DFT results

[r2SCAN+DMFT at 600 K with J = 0.45 eV and a fixed double counting, paramagnetic, with an assumed rate for phonons] B2 ZnMn, j: 0.45, double counting: fixed, bands: r2scan, kelvin: 600: DMFT-calculated dc resistivity in the PM phase at 600 K = 157 uOhm cm, paramagnetic DMFT Seebeck coefficient at 600 K = -5 μV K⁻¹
[r2SCAN meta-GGA] CoNi4H (space group P2/m): volume per atom = 9.2 Å³/atom
[r2SCAN with the gap of HSE06, with independent particles] thortveitite-type In2Si2O7: largest principal refractive index in the long-wavelength limit = 1.77, single-oscillator energy E0 = 11.3 eV
[r2SCAN+rVV10] CdMg2TeSe2 (space group Cmc21, orthorhombic): shear elastic modulus = 15 GPa, Young's modulus = 40 GPa
[Boltzmann equation in r2SCAN, with C's mass set to 1] PtZr3C (space group Cmcm, orthorhombic), temperature: 300, mass of: C, mass: 1.0 (remark: without scattering by electrons; metallic, and in good metals electrons carry most of the heat; the lattice part leaves out scattering by electrons, so may be too high): κL along b at 300 K (r2SCAN, phonon BTE, modified mass for one element) = 4.35 W/m-K, c-axis lattice thermal conductivity at 300 K from the Boltzmann transport equation in r2SCAN with the atomic mass of one element altered = 5.63 W/m-K
[r2SCAN meta-GGA] Ag2ZnSiSe4 (space group I-4), (001) surface (remark: may be polar): surface energy σ = 0.50 J/m^2
[r2SCAN+rVV10] Au5Ba (space group P6/mmm, hexagonal), (10-10)-oriented surface: surface energy σ = 1.00 J/m^2
[DD-RSH-CAM with spin-orbit coupling] Li5AsS4Br2 (space group Amm2, orthorhombic): calculated Eg^dir − Eg (DD-RSH-CAM) = 0.09 eV
[r2SCAN meta-GGA] monoclinic W3Gd2O12: formation enthalpy = -2.84 eV atom⁻¹; vs experiment: formation enthalpy -4607 kJ/mol (298 K)
[r2SCAN+U] delafossite GaCuO2 (space group R-3m, rhombohedral): volumetric mass density = 6.28 g/cc, ΔE vs. competing phases = -27 meV atom⁻¹; vs experiment: density 6.034 g/cm³ (X-ray)
[HSE06 hybrid DFT] CuCd2GaS4 (space group I-4): calculated bandgap energy = 1.83 eV
[DFT (PBEsol)] Al3Ru2 (space group I4/mmm, tetragonal): electron-phonon resistivity at 300 K along the direction of highest conductivity = 6.81 uOhm cm, resistivity anisotropy ρ_max/ρ_min = 3.25, ρph(77 K) from Ziman's resistivity formula = 1.01 uOhm cm, phonon-limited TCR at 300 K = 0.394 % per K, Drude relaxation time at 300 K = 29.7 fs, plasma frequency (PBEsol) = 4.32 eV
[r2SCAN meta-GGA] Ta15K2O32 (space group R-3, rhombohedral): spin polarization P of the electric current (P < 0 for minority spin) = -100 %, min. plasma freq. over all directions = 0.05 eV, intraband plasma frequency maximised over crystal directions = 0.47 eV, product of bulk resistivity and electron mean free path = 266.0 10⁻¹⁶ Ω m², ρλ along the best axis = 180.3 10⁻¹⁶ Ω m², rms group velocity of electrons at the Fermi energy = 0.64 10⁵ m/s
[r2SCAN meta-GGA] Zr2MgO5 (space group Cmcm, orthorhombic): volumetric mass density = 4.42 g/cc, ΔE vs. competing phases = 56 meV atom⁻¹, atomization energy per atom = 6.90 eV atom⁻¹
[r2SCAN meta-GGA] Na5NbO5 (space group C2/c): volume per atom = 13.9 Å³/atom; vs experiment: volume 13.87 Å³/atom (diffraction)
[r2SCAN+rVV10] Ba6SnO2 (space group C2/m): volumetric mass density = 4.39 g/cc, ΔE vs. competing phases = 110 meV atom⁻¹, atomization energy per atom = 3.95 eV atom⁻¹, N(EF) = 0.38 per eV per atom
[HSE06 hybrid DFT] defect chalcopyrite Ga2ZnTe4, temperature: 700, grain: 20: phonon thermal conductivity in the direction of highest conductivity at 700 K from HSE06 Boltzmann transport calculations = 2.36 W/m-K, Tr(κL)/3 of the isotope-pure crystal at 700 K from the phonon Boltzmann equation with HSE06 = 2.10 W/m-K, four-phonon scattering fraction for heat-carrying phonons at 700 K (BTE, HSE06) = 17.4 %, phonon mean free path at 50% cumulative lattice thermal conductivity at 700 K (BTE, HSE06) = 37.7 nm, phonon thermal conductivity along a at 700 K from the BTE with HSE06 force constants = 1.95 W/m-K, HSE06-BTE κl ∥ b at 700 K = 1.95 W/m-K
[r2SCAN meta-GGA] NiSr2Ba6 (space group Fm-3m, cubic), (110)-oriented surface: surface energy σ = 0.33 J/m^2
[r2SCAN meta-GGA] Ba5TlI4 (space group I4/m, tetragonal), (001)-oriented surface: work function Φ = 2.00 eV
[r2SCAN+rVV10] PtBaAs2 (space group Cmcm, orthorhombic): total magnetic moment per atom = 0.00 μB per atom
[r2SCAN meta-GGA] rock-salt YS (space group Fm-3m): volumetric mass density = 4.76 g/cc, ΔE vs. competing phases = -26 meV atom⁻¹, atomization energy per atom = 5.79 eV atom⁻¹, N(EF) = 0.45 per eV per atom; vs experiment: density 4.83 g/cm³
[r2SCAN meta-GGA] Y2CaTe4 (space group C2/m, monoclinic): volumetric mass density = 4.90 g/cc, ΔE vs. competing phases = 0 meV atom⁻¹, atomization energy per atom = 4.54 eV atom⁻¹
[DFT (PBEsol)] La4Bi3Te (space group I4/mmm): formation enthalpy = -1.22 eV atom⁻¹
[r2SCAN+DMFT at 600 K with a fixed double counting, paramagnetic, with an assumed rate for phonons] Fe6ErGe6 (space group P6/mmm, hexagonal): DMFT resistivity at 600 K = 116 uOhm cm
[r2SCAN+rVV10] In3Cu3O8 (space group P-1, triclinic): largest local moment = 0.64 Bohr magnetons, net magnetization = 0.00 T, FM stabilisation energy against the most favourable competing order = -33 meV per magnetic atom
[AMSET (on r2SCAN's bands)] SnRb8O6 (space group P63cm, hexagonal): electron mobility (μe) in the PD = 21.5 cm2/V·s, μp in the photodiode = 0.1 cm2/V·s
[r2SCAN+rVV10] Cs2TeSe3 (space group P21/c, monoclinic): shear elastic modulus = 5 GPa, Young's modulus = 13 GPa
[r2SCAN+rVV10] TaNaN2 (space group R-3m, rhombohedral): bulk elastic modulus = 151 GPa
[Boltzmann equation in r2SCAN] ZnBe2Te3 (space group Imm2), temperature: 300: average κL at 300 K (BTE, r2SCAN) = 20.31 W/m-K, r2SCAN BTE phonon thermal conductivity κph in the direction of poorest heat conduction at 300 K = 18.08 W/m-K, ratio of maximum to minimum directional lattice thermal conductivity at 300 K from the Boltzmann transport equation with the r2SCAN functional = 1.32, average frequency-normalised phonon broadening at 300 K at the r2SCAN level = 0.6 %
[BSE on r2SCAN] AgBaSF (space group P4/nmm, tetragonal): sulfur K-edge XANES linear dichroic signal = 0.29 Mb, BSE core-exciton binding energy of the first S K-edge peak = 0.1 eV
[r2SCAN meta-GGA] Sn4TiZr3O12 (space group Pm, monoclinic), (021)-oriented surface: surface energy σ = 0.65 J/m^2
[harmonic phonons (r2SCAN+U, with PBEsol+U's Born charges)] NiZnSi2O6 (space group C2/c, monoclinic): lowest optical phonon frequency at Γ from r2SCAN+U (negative if imaginary) = 112 1/cm, highest zone-centre mode frequency from r²SCAN+U, neglecting LO–TO splitting = 1066 1/cm, lowest phonon frequency at cell-doubling wave vectors (r2SCAN+U, negative if imaginary) = 40 1/cm, r2SCAN+U most negative phonon frequency (0 if no imaginary modes) = 0 1/cm, phonon ω_max (r2SCAN+U) = 1120 1/cm, average vibrational frequency from r2SCAN with a Hubbard U correction = 471 1/cm